Simulation summary

| Compound | Space group | System | Functional | Remark | Result | lab value |
|---|---|---|---|---|---|---|
| HoFe₂Al | No. 194 | - | r2SCAN meta-GGA | 4f moments left out | magnetization M 0.00 μB per atom | - |
| KSnAs | No. 186 | - | r2SCAN meta-GGA | - | atomic volume 31.6 Å^3/atom | volume 31.13 Å³/atom (diffraction) |
| chalcopyrite BeSnP₂ | - | - | r2SCAN meta-GGA | - | calculated Kane energy parameter of the lowest vertical band-to-band transition 0.00 eV | - |
| BiMg₂VO₆ | No. 63 | - | r2SCAN+rVV10 | - | atomic volume 13.1 Å^3/atom | - |
| (001) ordered ZrSe₁.₅S₁.₅ surface | No. 6 | - | r2SCAN+rVV10 | - | specific surface energy 0.16 J/m2 | - |
| (001) RbCu₃Se₂ surface | No. 12 | - | r2SCAN meta-GGA | - | specific surface energy 0.34 J/m2 | - |
| MgP4 | P21/c | (110) surface | r2SCAN meta-GGA | - | specific surface energy 0.84 J/m2 | - |
| ScTaRu2 | Fm-3m | (331) surface | r2SCAN meta-GGA | - | WF 3.92 eV | - |